revPBE gives FeGe(OH)6 (P1) an energy of formation of -0.99 eV/atom.
SCAN predicts that CaMn$_{2}$O$_{4}$ (#57) has an energy of formation of -2.52 eV/atom.
rev-vdW-DF2 predicts that Rh2Si (Pnma) has an energy of formation of -0.70 eV/atom.
vdW-DF-cx predicts that PrB6 (Pm-3m) has an energy of formation of -0.49 eV/atom.
HSE06+D3 gives K$_{3}$NaSn$_{3}$Se$_{8}$ (#125) an energy of formation of -0.91 eV/atom.
revPBE gives TaMn$_{2}$ Laves phase an energy of formation of -0.22 eV/atom. When it is measured, the formation enthalpy is -43.51 kJ/mol (C14 Laves, MgZn2-type, high-temperature direct synthesis calorimetry).
BLYP predicts that C15 ErPt$_{2}$ has an energy of formation of -1.14 eV/atom. As measured, it has a formation enthalpy of -323.3 kJ/mol (powder, direct synthesis calorimetry).
BEEF-vdW predicts that CuV$_{2}$S$_{4}$ (#227) has an energy of formation of -0.77 eV/atom.
PBE predicts that antifluorite Na$_{2}$O has an energy of formation of -1.20 eV/atom. Experiment gives it a formation enthalpy of -414.22 kJ/mol (298.15 K).
rVV10 predicts that RbTiO(PO$_{4}$) (#33) has an energy of formation of -2.74 eV/atom.
MACE-MPA-0 (a learned potential that was trained on PBE), at its own relaxed structure and not DFT's gives CdCl2-type CoCl$_{2}$ an energy of formation of -0.54 eV/atom. Experimentally, it has a formation enthalpy of -312.5 kJ/mol (hexagonal, 298 K).
RPBE predicts that B2 ScRh (Pm-3m) has an energy of formation of -0.99 eV/atom. When it is measured, the formation enthalpy is -189 kJ/mol.
rVV10 gives CaZnOS (#186) an energy of formation of -2.01 eV/atom.
HSE06+D3 predicts that chalcopyrite AgAlS2 (I-42d) has an energy of formation of -0.88 eV/atom.
r2SCAN0 gives Ba2V4Te3O18 (C2/c) an energy of formation of -2.26 eV/atom.
PBE0 predicts that Li$_{2}$EuGeS$_{4}$ (#121) has an energy of formation of -1.38 eV/atom.
LAK predicts that type-II clathrate Na$_{3}$Si$_{17}$ has an energy of formation of 0.06 eV/atom.
HSEsol predicts that LaAu2Ge2 (I4/mmm) has an energy of formation of -0.69 eV/atom.
revPBE predicts that CaSi2B2O8 (Pnma) has an energy of formation of -2.60 eV/atom.
optB86b-vdW predicts that ScNi$_{2}$ (#227) has an energy of formation of -0.55 eV/atom. As measured, it has a formation enthalpy of -129 kJ/mol (powder, direct synthesis calorimetry).
HSE06 predicts that rock-salt PbSe (Fm-3m) has an energy of formation of -0.61 eV/atom. Experimentally, it has a formation enthalpy of -25.1 kcal/mol (298 K, hot-zone calorimetry).
revPBE predicts that orthorhombic Fe$_{7}$C$_{3}$ (#62) has an energy of formation of 0.09 eV/atom.
vdW-DF2 predicts that Ag$_{8}$SnSe$_{6}$ (#31) (remark: it relaxed far from the starting structure) has an energy of formation of -0.17 eV/atom. Measurements on it find a formation enthalpy of -320 kJ/mol, or -0.221 eV per atom (from the EMF of concentration cells).
PBE predicts that orthorhombic Ba$_{2}$SiO$_{4}$ has an energy of formation of -2.98 eV/atom. When Ba2SiO4 (Pnma) is measured, the formation enthalpy is -2287.8 kJ/mol (298 K).